Computed values

formula; space group; system; theory; net moment [μB per atom]; experiment
NiFe; I41/amd; -; HSE12s; 2.1; NiFe (alloy, Fm-3m): saturation moment per atom = 1.64 μB (magnetic induction)
Ni6Fe4CoPt; P1; -; r2SCAN; 1.5; -
Ba2TbNbO6; I4/m; (100) facet, 8.9 Å slab; PBEsol; 0.6; -
Sc6ReO12; R-3; -; r2SCAN; 0.1; -
Ta2Nb2C3; -; thin (11-20)-oriented layer, around 8 Å in thickness, indices relative to the ordered structure's axes, outermost Ta exchanged for V; HSE06; 0.2; -
Co2PtCu2; Immm; (110) facet, 4.2 Å slab; PBEsol; 0.8; -
RuCo3Cu; R3m; -; r2SCAN; 1.2; -
Co11Si5; Pm-3m; -; HSE06; 0.7; -